Calculated properties

## MgZnO2 [P3m1], +1% biaxial strain in the (0001) plane
r2SCAN results
computed lowest direct bandgap: 2.408 eV
lab value: MgZnO2 (alloy, P63mc): band gap = 4.5 eV (film)

## BiSb3SeTe5 [#160], uniaxial strain ε = -0.75% along [001]
PBE+D3(BJ) results
c-axis lattice parameter: 58.72 Å
density: 6.933 g/cm3
average distance from each atom to its closest neighbor: 3.007 Å
shortest Bi–X distance (X in the first shell): 3.042 Å
longest Bi–neighbour distance in the first coordination sphere: 3.245 Å

## ZrTiSe4 [P-4m2]
PBE results
ΔH_f: -0.91 eV/atom

## K2TeOF4 [#63], P = 4.5 GPa
r2SCAN results
longest Te–neighbour distance in the first coordination sphere: 1.787 Å
volumetric change: -11.94 %

## CsSrBr3 (cesium strontium bromide) [#62], +1% isotropic strain within the (001) plane
PBE results
computed energy gap: 4.47 eV

## AgNaClBr [#160]
PET-MAD-S 1.6 (machine-learned potential) results
bulk elastic modulus: 34 GPa

## ZnSiBr6, isolated sheet
HSE06@PBE results
computed lowest direct bandgap: 3.618 eV

## TiTaGe2 [P4/mmm]
PBEsol results
lowest q = 0 optical phonon frequency ν_opt (minus sign if imaginary): 100.0 cm⁻¹